DFT results

[DFT (PBE)] ZrCrRu2 in P4/mmm, #123: computed energy band gap = 0.00 eV
[DFT (PBEsol)] Al3GaO6 in Cm, #8: computed energy band gap = 3.83 eV; vs measured: Al3GaO6 (alloy, R-3c): band gap = 7.88 eV (film, XPS energy-loss onset)
[PBE0@PBE] InAlGaN3 in Cm, #8: computed energy band gap = 2.89 eV
[HSE06@PBE] Ga2PAs in C2/m, #12: computed energy band gap = 1.02 eV; vs measured: Ga2PAs (alloy, F-43m): band gap = 2.0 eV (300 K)
[PBEsol+D3(BJ)] CuInTe2 in P-4m2, #115, isolated sheet, 1 layer thick: computed energy band gap = 0.87 eV; vs measured: bulk CuInTe2 (chalcopyrite, I-42d): band gap = 0.95 eV (298 K)
[HSE06 hybrid DFT] Ge2CSi7 in Cm (remark: doubtful: the step to a band edge, which was taken from another method's bands, may not hold here): computed energy band gap = 0.00 eV
[r2SCAN meta-GGA] InAl2SbAs2 in Imm2, #44: computed energy band gap = 0.89 eV
[DFT (PBE)] BaSrCaMoO6 in F-43m, #216: computed energy band gap = 2.08 eV
[PBE0@PBE] PtPdSe2S2, isolated sheet: computed energy band gap = 2.78 eV
[HSE06@PBE] 3R-InSe, isolated sheet, 2L: computed energy band gap = 1.70 eV; vs measured: InSe (gamma, layered, R3m): optical gap = 1.69 eV (few layers, 3 layers, 300 K, photoluminescence)
[DFT-LDA] BaSrHfZrO6 in I-4, #82: computed energy band gap = 3.54 eV
[HSE06 hybrid DFT] TaNbO5 in Pmn21, (100) surface, 9.6 Å film: computed energy band gap = 3.51 eV
[DFT-LDA] CrSbS3 in P3m1, #156, isolated sheet, 3L: computed energy band gap = 0.00 eV; vs measured: bulk CrSbS3 (Pnma): band gap = 0.9 eV (resistivity against temperature)
[r2SCAN meta-GGA] MnCo in Pm-3m, #221, (110)-oriented surface, 9.9 Å thin film: computed energy band gap = 0.00 eV
[WC] rock salt YBi in Fm-3m, #225, (110)-oriented surface, 13.2 Å thin film: computed energy band gap = 0.00 eV; vs measured: bulk YBi (Fm-3m): band gap = 0 eV (metallic, no gap)
[r2SCANh] Mg2Zn2S3Se in P3m1, #156, (11-20)-oriented surface, 5.9 Å thin film: computed energy band gap = 3.78 eV
[HSE06@PBE] CdZnSe2 in P3m1, (11-20) surface, 8.2 Å film: computed energy band gap = 2.61 eV; vs measured: bulk CdZnSe2 (alloy, F-43m): band gap = 2.1 eV (experimental value quoted from Adachi's 2009 compilation)
[DFT (PBEsol)] B3 ZnO, (110)-oriented surface, 11.3 Å thin film: computed energy band gap = 1.05 eV; vs measured: bulk ZnO (zinc blende, F-43m): band gap = 3.27 eV
[HSEsol] HfPdSi in Pnma, #62: computed energy band gap = 0.00 eV
[DFT (PBEsol)] CdHgTe2 in Pmc21, (110) surface, 4.0 Å film: computed energy band gap = 1.32 eV
[DFT-LDA] ZrSnGeSiO8 in Imm2, #44: computed energy band gap = 2.12 eV
[HSE06 hybrid DFT] WSeTe in R3m: computed energy band gap = 1.30 eV
[r2SCAN meta-GGA] elpasolite Cs2NaInCl6: computed energy band gap = 3.75 eV; vs measured: optical gap = 4.9 eV (powder, UV-vis absorption)
[DFT (PBE)] GaSc2N3 in P-3m1, #164, (10-10)-oriented surface, 8.2 Å thin film: computed energy band gap = 0.82 eV
[DFT (PBE)] ZnHg8S3Te6 in P31m, #157: computed energy band gap = 0.00 eV
[DFT (PBE)] Hf2InC MAX phase in P63/mmc, #194, (10-10)-oriented surface, 8.6 Å thin film: computed energy band gap = 0.00 eV; vs measured: bulk Hf2InC (211 MAX phase, P63/mmc): band gap = 0 eV (a metal, no gap)
[HSE06@PBE] SnSi3O8 in Immm: computed energy band gap = 5.25 eV
[HSEsol] Mg3ZnO4 in R-3m: computed energy band gap = 5.06 eV
[GW (G0W0 from PBE)] YScInAlO6 in R3: computed energy band gap = 5.31 eV
[DFT (PBE)] IrPd2NiSi2 in P3m1, (11-20) surface, 7.9 Å film: computed energy band gap = 0.00 eV
[DFT (PBE)] TiSiO4 in Cmmm, #65: computed energy band gap = 1.12 eV
[vdW-DF2] Ni3Al4 in C2/m, #12, (001)-oriented surface, 4.5 Å thin film: computed energy band gap = 0.00 eV